{"compound": "CoMoTi", "space_group": "Imma, #74", "method": "PET-OMat-S (machine-learned potential)", "G_VRH [GPa]": 61.14, "Young's modulus (Voigt–Reuss–Hill average) [GPa]": 165.4, "Voigt-Reuss-Hill Poisson ratio ν_VRH": 0.353, "vL (polycrystal) [km/s]": 5.907, "transverse wave speed cT in a polycrystalline solid [km/s]": 2.817, "elastic Debye temperature θD [K]": 386.2}
{"compound": "AgHg2SScSe3", "space_group": "Cm, #8", "method": "r²SCAN", "remark": "without LO-TO splitting", "highest Γ-point phonon frequency [cm⁻¹]": 333}
{"compound": "HfInS", "space_group": "P4/nmm", "method": "r²SCAN", "bulk resistivity × MFP, c direction [10⁻¹⁶ Ω m²]": 48.75}
{"compound": "Bi2Mg2NaRb", "space_group": "P4mm, #99", "method": "r²SCAN", "formation energy per atom [eV atom⁻¹]": -0.56}
{"compound": "Ba2O6SnZr", "space_group": "P4/mmm, #123", "method": "PBEsol", "remark": "doubtful", "hole effective mass (harmonic mean over directions) [mₑ]": 1.336}
{"compound": "CGeSi10", "space_group": "Cm, #8", "method": "HSE06", "mean atomic volume [Å³/atom]": 18.4}
{"compound": "Cd4MgS3Te2", "space_group": "R3m", "method": "PBEsol", "mean atomic volume [Å³/atom]": 27.8}
{"compound": "TiRh2", "space_group": "P63/mmc", "method": "N12", "DOS within ~0.2 eV of EF [states/eV per atom]": 0.610}
{"compound": "Pd2Ti3", "space_group": "I4/mmm, #139", "method": "PET-MAD-S 1.6 (machine-learned potential)", "G_VRH [GPa]": 49.60, "Young's modulus (Voigt–Reuss–Hill average) [GPa]": 131.6, "stiffness matrix element C11 [GPa]": 159.1, "stiffness matrix element C12 [GPa]": 108.5, "stiffness matrix element C13 [GPa]": 112.0, "stiffness matrix element C33 [GPa]": 154.8}
{"compound": "cubic perovskite BaMoO3", "system": "uniaxial strain ε = -2% along [111]", "method": "PET-OMAD-S (machine-learned potential)", "mean atomic volume [Å³/atom]": 12.9}
{"compound": "Zn3In", "space_group": "R-3m", "method": "PBEsol", "product of resistivity and electron mean free path in the ab plane [10⁻¹⁶ Ω m²]": 6.688, "bulk resistivity × MFP, c direction [10⁻¹⁶ Ω m²]": 9.417}
{"compound": "Cu2LiSi", "space_group": "Fm-3m, #225", "method": "WC", "remark": "without LO-TO splitting", "highest Γ-point phonon frequency [cm⁻¹]": 468}
{"compound": "B20 AlPt", "space_group": "P213, #198", "system": "uniaxial strain ε = +2.4% along [111]", "method": "PBEsol", "lowest ω_opt(Γ) (< 0 if imaginary) [cm⁻¹]": 95.06}
{"compound": "CuSn2", "space_group": "Fm-3m, #225", "method": "MACE-MPA-0 (machine-learned potential)", "mean atomic volume [Å³/atom]": 23.4}
{"compound": "AlNbO4", "space_group": "F-43m", "method": "BLYP", "mean atomic volume [Å³/atom]": 24.5}
{"compound": "CsF4PdRb", "space_group": "Pmmm, #47", "method": "PBEsol", "formation energy per atom [eV atom⁻¹]": -2.18}
{"compound": "MgO3Zn2", "space_group": "I-4m2, #119", "method": "RS-DDH", "computed Eg^dir [eV]": 3.792, "expt.": "MgO3Zn2 (alloy, P63mc): band gap = 3.99 eV (film, optical transmission)"}
{"compound": "NaCl-type BaO", "system": "biaxially strained by +0.5% in the (001) plane", "method": "HSE06", "computed Eg^dir [eV]": 3.241, "expt.": "unstrained BaO (NaCl type, Fm-3m): smallest direct gap = 3.98 eV (single crystal, 2 K, direct gap at X point)"}
{"compound": "Ge3RhSr", "space_group": "I4mm, #107", "system": "P = 2.5 GPa", "method": "rev-vdW-DF2", "DOS within ~0.2 eV of EF [states/eV per atom]": 0.344}
{"compound": "Al4AuRu3", "space_group": "Pmmm, #47", "method": "PBEsol+DMFT", "largest local d moment surviving at long times in the paramagnet [μB]": 0.050, "maximum instantaneous local moment of a d shell [μB]": 1.370, "ratio of the quasiparticle effective mass to the band mass": 1.098}
{"compound": "orthorhombic O3SrZr", "space_group": "Pnma, #62", "system": "biaxially strained by +1% in the (001) plane", "method": "r²SCAN", "static dielectric constant ε0": 38.6, "expt.": "unstrained O3SrZr (perovskite, Pnma): static permittivity = 30 (ceramic)"}
{"compound": "TaNbCo6", "space_group": "P4/mmm", "method": "PBEsol", "room-temperature resistivity [micro-ohm cm]": 11.3}
{"compound": "CuIr5", "space_group": "P4/mmm, #123", "method": "PBEsol", "bulk modulus K [GPa]": 329}
{"compound": "Cl6CsInK2", "space_group": "R-3, #148", "method": "vdW-DF3-opt1", "remark": "doubtful", "hole effective mass (harmonic mean over directions) [mₑ]": 3.759}
{"compound": "SSn5Te4", "space_group": "R-3m, #166", "method": "PBEsol", "stiffness matrix element C44 [GPa]": 49.72, "Voigt-Reuss-Hill Poisson ratio ν_VRH": 0.255, "vL (polycrystal) [km/s]": 3.703, "transverse wave speed cT in a polycrystalline solid [km/s]": 2.124, "elastic Debye temperature θD [K]": 227.6}
{"compound": "A15 RhV3", "method": "WC", "remark": "doubtful: the average over energy may be far from the value at the Fermi level itself, and can even change the other way", "DOS within ~0.2 eV of EF [states/eV per atom]": 0.788}
{"compound": "BrIOSr2", "space_group": "Ima2, #46", "method": "r²SCAN", "lowest ω_opt(Γ) (< 0 if imaginary) [cm⁻¹]": 38.49, "average high-frequency dielectric constant": 3.386, "long-wavelength refractive index n∞ averaged over polarisation directions": 1.840}
{"compound": "Mg4HfAg", "space_group": "P4/mmm", "method": "PBEsol", "remark": "doubtful", "room-temperature resistivity [micro-ohm cm]": 15.0}
{"compound": "AuV8", "space_group": "I4/mmm, #139", "system": "+2% biaxial strain in (001), no Poisson relaxation", "method": "r²SCAN", "lowest ω_opt(Γ) (< 0 if imaginary) [cm⁻¹]": 105.2}
{"compound": "ClO3ScSr2", "space_group": "P4/nmm, #129", "system": "under uniaxial strain of +3% in the [110] direction, other dimensions fixed", "method": "SevenNet-l3i5+D3(BJ) (machine-learned potential)", "ΔE vs. the undeformed cell [meV atom⁻¹]": 7.611, "uniaxial stress σ (positive in tension) [GPa]": 4.724}
{"compound": "Hf3Zn2In", "space_group": "P4/mmm", "method": "r2SCAN+SOC", "formation energy per atom [eV atom⁻¹]": -0.20}
{"compound": "C2GaHf4P", "space_group": "P-6m2, #187", "method": "r²SCAN", "DOS within ~0.2 eV of EF [states/eV per atom]": 0.322}